r2SCAN gives beta-copper mercury iodide (space group I$\bar{4}$2m) an ordinary index of refraction n$_{o}$ (E ⊥ c) of 2.532 and a n$_{c}$ of 2.569. As measured, Cu2HgI4 (I-42m) has a refractive index of 2.168 (film, at 1064 nm).

r2SCAN predicts that Ca$_{2}$In$_{2}$O$_{5}$ (space group Ima2) has a refractive index for light polarized along the a axis of 1.989, a n$_{b}$ of 1.969 and a n$_{c}$ of 1.977.

r2SCAN predicts that Sr2Ca2SbAsO (space group I4mm) has an ordinary index of refraction n$_{o}$ (E ⊥ c) of 2.697 and a n$_{c}$ of 2.590.

r2SCAN predicts that C$_{5}$H$_{6}$BiCl$_{4}$N (space group Cc) has a refractive index for light polarized at θ = 11° from z and φ = 0° from x of 1.730, a refractive index for light polarized at θ = 79° from z and φ = 180° from x of 1.811 and a n$_{b}$ of 1.838.

r2SCAN predicts that SbB$_{3}$O$_{6}$ (space group C2) has a n$_{b}$ of 1.718, a refractive index for light polarized at θ = 39° from z and φ = 0° from x of 1.769 and a refractive index for light polarized at θ = 51° from z and φ = 180° from x of 1.914.

r2SCAN predicts that indium(III) sulfide (space group Imm2) has a refractive index for light polarized along the a axis of 2.375, a n$_{b}$ of 2.392 and a n$_{c}$ of 2.339. As measured, In2S3 (γ, P-3m1) has a refractive index of 2.84 (300 K, Sb-doped) and a refractive index of 3.06 (300 K, As-doped).

r2SCAN predicts that CaSc$_{2}$ZrO$_{6}$ (space group R3) has an ordinary index of refraction n$_{o}$ (E ⊥ c) of 2.064 and a n$_{c}$ of 1.997.

r2SCAN predicts that Ba$_{3}$Ge$_{6}$O$_{9}$N$_{4}$ (space group P3) has an ordinary index of refraction n$_{o}$ (E ⊥ c) of 1.871 and a n$_{c}$ of 1.837.

r2SCAN and r2SCAN+rVV10 predicts that Mo$_{2}$Te$_{3}$Se (space group P3m1) has an ordinary index of refraction n$_{o}$ (E ⊥ c) of 4.299 and a n$_{c}$ of 2.884.

r2SCAN predicts that AsTeSe$_{2}$ (space group P1) has a refractive index for light polarized at θ = 82° from z and φ = −14° from x of 2.556, a refractive index for light polarized at θ = 53° from z and φ = −110° from x of 2.838 and a refractive index for light polarized at θ = 38° from z and φ = 87° from x of 3.123.

r2SCAN and r2SCAN+rVV10 gives iodyl fluoride (space group P2$_{1}$2$_{1}$2$_{1}$) a refractive index for light polarized along the a axis of 1.924, a n$_{b}$ of 2.125 and a n$_{c}$ of 2.030.

r2SCAN and r2SCAN+rVV10 gives In$_{2}$Se$_{2}$S (space group I4$_{1}$md) an ordinary index of refraction n$_{o}$ (E ⊥ c) of 2.235 and a n$_{c}$ of 2.188.

r2SCAN predicts that ZnInAlS$_{4}$ (space group I$\bar{4}$) has an ordinary index of refraction n$_{o}$ (E ⊥ c) of 2.273 and a n$_{c}$ of 2.243.

r2SCAN predicts that Sn$_{3}$GeO$_{5}$ (space group P2$_{1}$) has a refractive index for light polarized at θ = 35° from z and φ = 180° from x of 2.308, a n$_{b}$ of 2.343 and a refractive index for light polarized at θ = 55° from z and φ = 0° from x of 2.385.

r2SCAN predicts that K$_{2}$SnO$_{2}$ (space group P2$_{1}$2$_{1}$2$_{1}$) has a refractive index for light polarized along the a axis of 1.877, a n$_{b}$ of 1.898 and a n$_{c}$ of 1.849.

r2SCAN gives Mg$_{2}$GaSbN$_{4}$ (space group Pmn2$_{1}$) a refractive index for light polarized along the a axis of 2.320, a n$_{b}$ of 2.185 and a n$_{c}$ of 2.295.

r2SCAN predicts that Na$_{2}$PdSe$_{2}$ (space group Cmc2$_{1}$) has a refractive index for light polarized along the a axis of 3.277, a n$_{b}$ of 2.217 and a n$_{c}$ of 2.482.

r2SCAN and r2SCAN+rVV10 predicts that BaSr$_{2}$CaSb$_{2}$O (space group I4mm) has an ordinary index of refraction n$_{o}$ (E ⊥ c) of 2.768 and a n$_{c}$ of 2.691.

r2SCAN and r2SCAN+rVV10 predicts that γ-indium monoselenide has an ordinary index of refraction n$_{o}$ (E ⊥ c) of 2.710 and a n$_{c}$ of 2.643.

r2SCAN predicts that Ga$_{4}$B$_{6}$O$_{15}$ (space group R3) has an ordinary index of refraction n$_{o}$ (E ⊥ c) of 1.645 and a n$_{c}$ of 1.707.

r2SCAN gives monoclinic Cu$_{2}$SiS$_{3}$ a refractive index for light polarized at θ = 76° from z and φ = 180° from x of 2.770, a n$_{b}$ of 2.806 and a refractive index for light polarized at θ = 14° from z and φ = 0° from x of 2.850.

r2SCAN predicts that Sr$_{2}$Al$_{2}$SiO$_{7}$ (space group P2$_{1}$) has a refractive index for light polarized at θ = 46° from z and φ = 180° from x of 1.671, a n$_{b}$ of 1.672 and a refractive index for light polarized at θ = 44° from z and φ = 0° from x of 1.673.

r2SCAN gives AgScSeS (space group R3m) an ordinary index of refraction n$_{o}$ (E ⊥ c) of 2.834 and a n$_{c}$ of 2.822.

r2SCAN predicts that LaCu$_{2}$ScO$_{2}$Se$_{2}$ (space group P4mm) has an ordinary index of refraction n$_{o}$ (E ⊥ c) of 2.923 and a n$_{c}$ of 2.708.